First-principles data

formula  space group  functional  mean atomic volume [Å3/atom]  experiment
cesium tetraiodogallate  I$\bar{4}$, #82  PBEsol  43.5  -
NaNbO$_2$  P$\bar{6}$m2, #187  r2SCAN+rVV10  10.8  NaNbO2 (P63/mmc): volume = 11.01 Å³/atom (diffraction)
elpasolite Rb$_2$NaGaF$_6$  -  r2SCAN  14.7  -
Cd2B2O5  P-1  r2SCAN+rVV10  11.6  volume = 11.68 Å³/atom (293 K, diffraction)
MoPdPt  Imm2, #44  r2SCAN  14.9  -
cesium hexafluorozirconate  Fm$\bar{3}$m, #225  r2SCAN  21.9  Cs2ZrF6 (P-3m1): volume = 19.81 Å³/atom (diffraction)
cubic NaWO$_3$  -  r2SCAN  11.7  volume = 11.41 Å³/atom (diffraction)
MgIrPtAl  F$\bar{4}$3m, #216  PBEsol  14.2  -